Calculated properties

compound, space group, case, theory, remark, calculated lowest direct bandgap [eV], measured
orthorhombic ordered Hf0.5Ti0.5SiO4, Immm, -, PBEsol, -, 1.417, -
orthorhombic ordered MoS1.5Te0.5, Imm2, +2.25% (010) biaxial strain, LDA, -, 0.403, -
GaBP2, P-4m2, -, GW (G₀W₀@LDA), -, 1.567, -
YSc2InN4, P2/m, -, GW (G₀W₀@PBE), -, 1.553, -
hafnon (HfSiO4), -, under +1.5% shear between [110] and [001], HSE06@PBE, -, 7.895, -
LuAlO3, R3m, "-3% biaxial strain in the (0001) plane, other dimensions held", r²SCAN, -, 4.691, -
tetragonal MgY2GeO6, P4/mmm, lattice parameters set to MgLa2GeO6 values, PBE, -, 2.895, -
BiSbTe3, Pmc21, -0.8% biaxial strain in the (001) plane, HSE06@PBE, -, 0.723, -
trigonal MgCd2Te3, P3m1, uniaxial strain ε = +1.2% along [11-20], PBE, -, 1.068, -
rhombohedral ordered In0.5Ga0.5AlS3, R3, -, HSE06@PBE, -, 2.780, -
rocksalt GaN, -, "under biaxial strain of -4.5% in the (001) plane, other dimensions fixed", HSE06@PBE, -, 4.462, "unstrained GaN (wurtzite, P63mc): band gap 3.4 eV (optical)"
tetragonal ZrO2, -, uniaxial strain ε = -1.2% along [001], PBEsol, -, 3.951, "ZrO2 (tetragonal, P42/nmc): smallest direct gap 5.87 eV (film, nanostructure, 5 nm layers in Al2O3 nanolaminate, Al2O3 absorption subtracted, optical transmission and reflection)"
vacancy-ordered double perovskite Cs2SnCl6, -, +1% (001) biaxial strain, PBE0@PBE, -, 4.720, "unstrained Cs2SnCl6 (Fm-3m): optical gap 4.89 eV (powder, diffuse reflectance)"
orthorhombic Pb2SnTiO6, Pmm2, -, LAK, -, 2.904, -
rhombohedral AgNaCl2, R-3m, -, PBE+D3, -, 2.544, -
Ga2AlSb3, I-4m2, -2% biaxial strain in the (001) plane, HSE06@PBE, -, 1.212, -
orthorhombic ordered MoSe0.5Te1.5, Imm2, +2% (010) biaxial strain, r²SCAN+rVV10, -, 0.760, -
tetragonal Li2LuCl5, I4/m, -, HSE06@PBE, -, 6.506, -
monoclinic ordered AlP0.75As0.25, Cm, +1.2% (001) biaxial strain, GW (G₀W₀@PBE), -, 2.413, -
CdZn4S4Se, R3m, +6.75% shear strain between [1-100] and [0001], PBEsol, -, 0.458, -
hexagonal BaAlBO3F2, P-62c, uniaxial strain ε = -1.5% along [0001], WC, -, 6.489, unstrained BaAlBO3F2 (P-62c): optical gap 7.52 eV (UV absorption edge)
cubic HfNF, F-43m, uniaxial strain ε = -2.4% along [111], GW (G₀W₀@LDA), "doubtful: the step to a band edge, which was taken from another method's bands, may not hold here", 5.602, -
CdSnO2, P4mm, -, LDA (VWN), -, 0.951, -
rhombohedral ordered K0.5Li0.5TaO3, R3, -, r²SCAN, -, 3.336, -